| compound | space group | system | method | remark | result | experiment |
|---|---|---|---|---|---|---|
| triclinic AmHP4O12 | P-1, No. 2 | - | r²SCAN | - | volume 13.0 Å³/atom | - |
| rhombohedral HfZnLa2O6 | R-3, No. 148 | - | r2SCAN shifted to the HSE06 gap | - | onset of direct absorption at 1 per μm 6.03 eV; calculated onset above band gap 0.06 eV; onset of direct absorption at 10 per μm 6.42 eV; direct absorption at 589 nm 0.00 per μm; efficiency of an ideal solar cell 0.5 μm thick by direct absorption 0.0 % | - |
| monoclinic Pt6B | C2/c, No. 15 | - | r²SCAN | - | elastic constant (C44) 17.4 GPa; elastic constant (C55) 20.7 GPa; elastic constant (C66) 10.6 GPa; elastic constant (C15) -3.2 GPa; elastic constant (C25) 3.9 GPa; elastic constant (C35) -0.9 GPa | - |
| monoclinic W2Hf2C3 | C2/m, No. 12 | - | r²SCAN | - | volume 12.8 Å³/atom | - |
| orthorhombic C10H10BCl2F4Mo | Pmmn, No. 59 | - | r2SCAN+rVV10 | - | electron density of states mass 24 m_e; effective density of conduction states at 300 K 2.9e+21 per cm³; distance to the next conduction band of its spin 0.78 eV; hole density of states mass 20 m_e; effective density of valence states at 300 K 2.2e+21 per cm³; distance to the next valence band of its spin 0.63 eV | - |
| triclinic InNaRbI6 | P1, No. 1 | - | r2SCAN+rVV10 | - | volume 40.0 Å³/atom | - |
| monoclinic PdLa6Se5 | C2/m, No. 12 | - | r2SCAN+rVV10 | - | reflectance (450 nm) 26 %; reflectance (550 nm) 20 %; reflectance (633 nm) 29 %; reflectance (650 nm) 37 % | - |
| monoclinic PdNi4Co3 | C2/m, No. 12 | - | r²SCAN | metallic, and in good metals electrons carry most of the heat | bulk over shear modulus 2.46; longitudinal sound speed 5.76 km/s; transverse sound speed 2.96 km/s; mean sound speed 3.31 km/s; Debye temperature 440 K; minimum lattice thermal conductivity 1.3 W/(m K) | - |
| monoclinic CrCa2AsO6 | P21/m, No. 11 | - | r2SCAN+U | - | energy above hull 108 meV/atom; density 4.75 g/cm³ | - |
| monoclinic Ga2ZnCl6 | C2/c, No. 15 | - | r2SCAN+rVV10 | - | nearest neighbours (Ga–Cl) 2.15 Å; nearest neighbours (Zn–Cl) 2.29 Å | - |
| CuIn2F8 | C2/m | - | r²SCAN | - | gap slope with pressure -15.2 meV/GPa; calculated gap slope with log volume 0.91 eV; calculated least direct gap slope with log volume 0.99 eV; log moment slope with log volume -0.01; hydrostatic bulk modulus 59.5 GPa | - |
| triclinic MoSn2CsF8 | P-1, No. 2 | - | r2SCAN+U | - | magnetisation 0.15 T | - |
| orthorhombic AlZr2Si2 | Immm, No. 71 | - | r²SCAN | - | volume 17.2 Å³/atom | - |
| rhombohedral IrTe6Cl3 | R-3c, No. 167 | - | HSE | - | calculated least direct gap 2.00 eV; calculated band gap with spin-orbit coupling 1.29 eV; calculated least direct gap with spin-orbit coupling 1.50 eV | - |
| triclinic C34H32Cl4CuN6O2 | P-1, No. 2 | - | r2SCAN+rVV10 | - | formation energy -0.07 eV/atom | - |
| tetragonal MgAg6S4 | P42/nmc, No. 137 | - | r²SCAN | - | mean Bader basin volume (Ag) 21.6 Å³; mean Bader basin volume (Mg) 6.1 Å³; mean Bader basin volume (S) 25.4 Å³ | - |
| orthorhombic Ba7SbSe5 | Cmcm, No. 63 | - | r2SCAN+rVV10 | - | formation energy -2.07 eV/atom | - |
| cubic Cu2Nb3N | P4132, No. 213 | - | r²SCAN | - | electrons per atom (filled shells, Nb 4d) 4.1; band centre from the Fermi level (filled shells, Nb 4d) -2.38 eV; electrons per atom (filled shells, Cu 3d) 9.6; band centre from the Fermi level (filled shells, Cu 3d) -3.13 eV; electrons per atom (filled shells, N 2p) 4.0; band centre from the Fermi level (filled shells, N 2p) -5.58 eV | - |
| orthorhombic Ga2NbHf | Amm2, No. 38 | - | r²SCAN | - | formation energy -0.51 eV/atom | - |
| C4H10N2 | P21/c | - | r2SCAN+rVV10 | - | volume 7.3 Å³/atom | volume = 8.02 Å³/atom (293 K, diffraction) |
| C6H10 | P-1 | - | r2SCAN+rVV10 | - | electron effective mass 3.40 m_e | - |
| monoclinic Rh3CuCa2O8 | Cm, No. 8 | - | r2SCAN+U | - | nearest neighbours (Cu–O) 1.89 Å; nearest neighbours (Rh–O) 1.99 Å; nearest neighbours (Ca–O) 2.21 Å | - |
| monoclinic C7H7CuINO2 | P21/c, No. 14 | - | r2SCAN+rVV10 | - | electron effective mass 3.90 m_e | - |
| La3InSn3 | C2/m | - | r²SCAN | - | elastic constant (C46) -5.5 GPa | - |
| monoclinic HgPb3I6Br2 | C2/m, No. 12 | - | r2SCAN+rVV10 | - | mean Bader basin volume (Pb) 26.4 Å³; mean Bader basin volume (Hg) 23.2 Å³; mean Bader basin volume (I) 48.4 Å³; mean Bader basin volume (Br) 41.5 Å³ | - |
| La3Mg7Pd4 | C2/m | - | r²SCAN | - | states at the Fermi level 0.60 per eV per atom | - |
| orthorhombic PtLa2Ca | Cmcm, No. 63 | - | r²SCAN | - | field gradient Vzz (Ca) 3.01 ×10²¹ V/m²; field gradient's asymmetry (Ca) 0.09; quadrupole coupling size (Ca) 2.97 MHz; highest NQR line (Ca) 0.636 MHz; field gradient Vzz (La) -6.18 ×10²¹ V/m²; field gradient's asymmetry (La) 0.86 | - |
| Tl2SeS4 | C2/m | - | r2SCAN+rVV10 | - | hole mass (along c) 0.17 m_e; hole mass (along b) 1.1 m_e; hole mass (normal to the bc plane) 1.8 m_e | - |
| monoclinic NbScMg2N4 | P2/m, No. 10 | - | r²SCAN | - | hole mass (along b) 0.42 m_e; hole mass (at 4° from c) 0.53 m_e; hole mass (at 4° from the normal to the bc plane) 1.9 m_e | - |
| orthorhombic PtZrSb | Pnma, No. 62 | 121Sb Mössbauer parameters | r²SCAN | - | isomer shift against InSb (Sb) 2.27 mm/s; quadrupole coupling (Sb) -4.78 mm/s; field gradient Vzz (Sb) 10.9 ×10²¹ V/m²; field gradient's asymmetry (Sb) 0.26 | - |
| trigonal MoW3Te2Se2S4 | P3m1, No. 156 | - | r2SCAN+rVV10 | - | states at the Fermi level 0.061 per eV per atom | - |
| C26H22Ag2F14O4S2 | P-1 | - | r2SCAN+rVV10 | - | electrons per atom (filled shells, Ag 4d) 9.9; band centre from the valence band top (filled shells, Ag 4d) -2.43 eV; electrons per atom (filled shells, H 1s) 0.7; band centre from the valence band top (filled shells, H 1s) -5.76 eV; electrons per atom (filled shells, C 2p) 2.5; band centre from the valence band top (filled shells, C 2p) -5.66 eV | - |